Calculations on C3BrN (P21/m) (at 2 GPa) with r²SCAN+D3(BJ) yield a computed lowest direct bandgap of 3.535 eV.
Calculations on Cd4ZnSTe4 (R3m) with DFT (PBEsol) yield a computed lowest direct bandgap of 0.299 eV.
With evGW@r²SCAN, we obtain for Ba2ZrSnO6 (P4/mmm) a computed lowest direct bandgap of 4.856 eV. As measured, BaZr0.5Sn0.5O3 (alloy, Pm-3m) has a band gap of 4.2 eV (UV-vis diffuse reflectance at room temperature).
With LC-ωPBE+SOC, we obtain for rhombohedral K3Cu3P2 (R-3m) a computed lowest direct bandgap of 6.296 eV.
Calculations on monoclinic Al4S4TeSe (Cm) with r²SCAN+D3(BJ) yield a computed lowest direct bandgap of 1.631 eV.
With HSE06 hybrid DFT, we obtain for tetragonal Al5P2Sb3 (I-4m2) a computed lowest direct bandgap of 1.348 eV.
With PBE0, we obtain for orthorhombic AlB2P2As (Imm2) (under 7.5 GPa) a computed lowest direct bandgap of 1.678 eV.
Calculations on tetragonal YSc2InN4 (P4mm) ((001) in-plane biaxial strain of +2.25%) with GW (G0W0 from r²SCAN) yield a computed lowest direct bandgap of 1.434 eV.